SrAu2O2 (I41/amd) | r2SCAN meta-GGA | formation energy from the elements: -1.23 eV atom⁻¹
Ba2SrRuSe6 (R-3) | GGA-PBEsol | lowest zone-center optical phonon frequency (negative if imaginary): -119.2 cm⁻¹
B20-type manganese monogermanide | PBEsol+DMFT | maximum dynamically screened moment of a d shell in the paramagnetic state: 1.844 μB | largest equal-time local magnetic moment of any d shell: 2.603 μB | quasiparticle mass renormalization: 4.026
KHgInBr6 (P312) | PET-OMat-S+D3(BJ) (machine-learned potential) | formation energy from the elements: -1.16 eV atom⁻¹
Y6Al2CrN3 (C2/m) | PET-OMat-S (machine-learned potential) (remark: not the ground state) | shear modulus (VRH average): 39.51 GPa | E_VRH: 100.6 GPa | highest phonon frequency at q = 0 for the cell used in the calculation: 394.8 cm⁻¹ | polycrystalline Poisson's ratio ν (Hill average): 0.274 | aggregate compressional wave velocity VP: 5.190 km s⁻¹ | polycrystalline shear wave velocity: 2.898 km s⁻¹
NaLiBe2P2 (P-3m1) | PET-OMAD-S (machine-learned potential) | K0: 53 GPa
In2GaN2As (P3m1) | HSEsol | electronic density of states near the Fermi level (within about 0.2 eV): 0.066 states/eV per atom
InGaS3 (P63/mmc) | HISS | calculated energy gap: 1.37 eV; vs measured: InGaS3 (P61): band gap = 2.73 eV (imaging spectroscopic ellipsometry)
ScAlWO6 (P-31c) | DD-RSH-CAM | calculated energy gap: 4.96 eV
MgCd7SSe7 (P3m1) | PET-OMAD-S+D3(BJ) (machine-learned potential) | formation energy from the elements: -0.59 eV atom⁻¹
zinc-blende InSb (F-43m), +1% biaxial strain in the (001) plane | WC | cell volume per atom: 34.6 Å3/atom; vs measured: unstrained InSb (F-43m): volume = 33.85 Å³/atom (diffraction)
Mg3Te2Cl2 (I213) | GGA-PBEsol | lowest zone-center optical phonon frequency (negative if imaginary): 53.32 cm⁻¹ | direction-averaged optical dielectric constant: 5.539 | polarization-averaged long-wavelength refractive index: 2.353 | optical anisotropy Δn (ne − no): 0.000
BiTeF (P3m1), [11-20] axis strained by +1.6%, remaining dimensions unchanged | HSE06+D3 | average nearest-neighbor distance: 2.676 Å | shortest bond length from F to its first coordination sphere: 2.520 Å | longest center-to-vertex distance in the F coordination polyhedron: 2.555 Å
MgRhCuGa (F-43m) | PET-OMAD-S (machine-learned potential) (remark: without LO-TO splitting) | highest optical phonon frequency at Γ: 311 cm⁻¹
SrMg2InSn (I4mm), applied [110]–[001] shear of +1.8% | HSE06 hybrid DFT | calculated energy gap: 0.00 eV
W2Co (I4/mcm) | GGA-PBEsol (remark: without LO-TO splitting) | highest optical phonon frequency at Γ: 358 cm⁻¹
Ca2Ta2O7 (calcium pyrotantalate) (Fd-3m), at 7.5 GPa | r2SCAN meta-GGA | cell volume per atom: 12.4 Å3/atom; vs measured: Ca2Ta2O7 (Fd-3m) at ambient pressure: volume = 12.67 Å³/atom (diffraction)
MgZn3Se3Te (Pmm2), on the lattice of CdZn3Se3Te | r2SCAN meta-GGA (remark: without LO-TO splitting) | highest optical phonon frequency at Γ: 311 cm⁻¹
tetragonal tungstia (P4/nmm) | r2SCAN meta-GGA (remark: without LO-TO splitting) | highest optical phonon frequency at Γ: 1055 cm⁻¹
Cu2Al3 (P-3m1) | PET-OMat-S (machine-learned potential) | lowest zone-center optical phonon frequency (negative if imaginary): 118.0 cm⁻¹
VAlO3 (R-3) | MS-B86bl (remark: doubtful: it includes the strain energy of another functional's geometry) | formation energy from the elements: -2.59 eV atom⁻¹
CuF3 (copper trifluoride) (C2/m), -2.4% biaxial (001) strain at constant perpendicular cell length | rVV10 | net magnetic moment μ: 0.50 μB per atom
Y2CrN3 (C2/m) | r2SCAN meta-GGA | net magnetic moment μ: 0.00 μB per atom
rhombohedral Bi2Se3 (R-3m), +2.4% uniaxial strain along [11-20] | r2SCAN+D3(BJ) | cell volume per atom: 29.2 Å3/atom; vs measured: unstrained Bi2Se3 (R-3m): volume = 28.38 Å³/atom (diffraction)
MgCd2BeSSe3 (Pm) | PET-OMAD-S (machine-learned potential) | shear modulus (VRH average): 18.82 GPa | E_VRH: 50.57 GPa | polycrystalline Poisson's ratio ν (Hill average): 0.344 | aggregate compressional wave velocity VP: 4.135 km s⁻¹ | polycrystalline shear wave velocity: 2.017 km s⁻¹ | ΘD (elastic): 235.0 K
Sc2RuIn (P4/mmm) | r2SCAN meta-GGA | (ρλ)_ab: 23.27 10⁻¹⁶ Ω m² | c-axis resistivity scaling figure of merit (ρ0λ): 12.22 10⁻¹⁶ Ω m²
Hf2ZrTa3Cr6 (Cmmm) | GGA-PBEsol | electronic density of states near the Fermi level (within about 0.4 eV): 1.433 states/eV per atom | degree of spin polarisation around EF: -16.47 % | shear modulus (VRH average): 58.93 GPa | E_VRH: 158.7 GPa | highest spin magnetic moment among all atomic sites: 0.605 μB | polycrystalline Poisson's ratio ν (Hill average): 0.346
Sr2CrNbO6 (C2/m) | GGA-PBEsol (remark: not the ground state; without LO-TO splitting) | highest optical phonon frequency at Γ: 803 cm⁻¹
Cd3SeTe2 (P-4m2) | PET-MAD-S 1.6 (machine-learned potential) | cell volume per atom: 33.1 Å3/atom
EuAg2GaGe (I4mm) | GGA-PBEsol (remark: without LO-TO splitting) | highest optical phonon frequency at Γ: 239 cm⁻¹
tetragonal yttrium orthoniobate (I41/a) | GGA-PBEsol | static dielectric constant: 21.0
Mo3S3Se2Te (P3m1), +0.8% uniaxial strain along [1-100] | DFT-LDA | cell volume per atom: 19.0 Å3/atom